r²SCAN+rVV10 run on WMoS4 (space group P-6m2, No. 187), (0001)-plane biaxial strain: +0.75% finished: computed electronic band gap = 0.9 eV [expt.: unstrained WMoS4 (alloy, P63/mmc): band gap 1.4 eV (photoluminescence at ambient conditions)]
DFT (PBE) run on half-Heusler YAuSn finished: polycrystalline P-wave velocity = 3.902 km/s, transverse acoustic velocity vT in polycrystalline form = 2.119 km/s, ΘD (elastic) = 239.0 K